Calculations on InKCs2I6 in Fm-3m (-1.2% (001) biaxial strain) with PBEsol (remark: doubtful) yield a m_h* (harmonic average over directions) of 1.050 m_0.
With AM05, we obtain for Si6C5Ge in P3m1 a near-Fermi-level density of states (DOS, window half-width ≈ 0.4 eV) of 0.142 states/eV per atom.
Calculations on rocksalt tantalum carbide in Fm-3m with AM05 yield an average volume per atom of 10.9 A^3/atom. Experimentally, it has a volume of 11.04 Å³/atom (diffraction).
With HSEsol, we obtain for NiCu2Se3 in P-6m2 a net magnetization of 0.25 μB per atom.